Simulation summary

DFT-PBEsol run on VGa3 in Pm-3n (remark: not the ground state) finished: calculated E_gap = 0.00 eV
HSEsol run on LiTa2O5 in Pnma (remark: doubtful: a missing or small moment may come from starting with too little spin, or none) finished: calculated E_gap = 0.00 eV
PBEsol+D3(BJ) run on SnGa4Se7 in Pc finished: calculated E_gap = 1.63 eV [measured: band gap = 2.55 eV (monoclinic, single crystal)]
DFT-HSE06 run on K6SbPTe8 in Amm2 finished: calculated E_gap = 1.05 eV
PBE0@PBE run on WMo2Te6 in P3m1 finished: calculated E_gap = 1.84 eV
LAK run on ordered Mg0.5Zn0.5Cl2 in P-4m2, under uniaxial strain of +1% in the [110] direction finished: calculated E_gap = 5.02 eV
DFT (LDA) run on Hf2TiC3 in P-3m1 finished: calculated E_gap = 0.00 eV
GW (G0W0 from PBE) run on ordered Sn0.25Si0.75C in P3m1 finished: calculated E_gap = 1.77 eV
DFT-PBEsol run on TaVS5 in Cmcm, at 6 GPa finished: calculated E_gap = 0.00 eV
DFT-r2SCAN run on HfGeO4 in P4/mmm finished: calculated E_gap = 0.00 eV
DFT-HSE06 run on hexagonal-diamond germanium in P63/mmc, at p = 4.5 GPa finished: calculated E_gap = 0.49 eV
DFT-HSE06 run on ordered Cd0.5Zn0.5S in P3m1 finished: calculated E_gap = 2.31 eV
HSE06@PBE run on Cs2RbF3 in I4/mmm finished: calculated E_gap = 7.16 eV
HSE06@PBE run on PbZrO3 (PZO) in Pnma finished: calculated E_gap = 3.81 eV
WC run on cubic perovskite cesium magnesium fluoride finished: calculated E_gap = 6.82 eV
PBEsol+D3(BJ) run on ordered AlSe0.75S0.25 in Pm finished: calculated E_gap = 1.11 eV
DFT-PBEsol run on W2TeO9 in Cmmm finished: calculated E_gap = 0.58 eV
PBE0@PBE run on ordered NaTa0.5Nb0.5O3 in Pm finished: calculated E_gap = 4.63 eV
DFT-PBEsol run on GeSi2N4 in Cc, +2% (001) biaxial strain, out-of-plane dimension fixed finished: calculated E_gap = 2.83 eV
WC run on NaBe2Ge2 in P4/nmm, in the CaBe2Ge2 lattice finished: calculated E_gap = 0.00 eV
PBE+D3(BJ) run on β-NaFeO2-type zinc germanium nitride, shear strain of +4.5% between the [001] and [010] directions finished: calculated E_gap = 1.79 eV [measured: unstrained ZnGeN2 (Pna21): band gap = 3.2 eV (powder, diffuse reflectance at room temperature)]
DFT-PBE run on ZrRuN2 in P-6m2 finished: calculated E_gap = 0.00 eV
revTPSS run on Cd5HgS3Te3 in P3m1 finished: calculated E_gap = 0.00 eV
DFT-PBE run on ordered CuIn0.5Ga0.5Se2 in I-4, (001) in-plane biaxial strain of -1% finished: calculated E_gap = 0.00 eV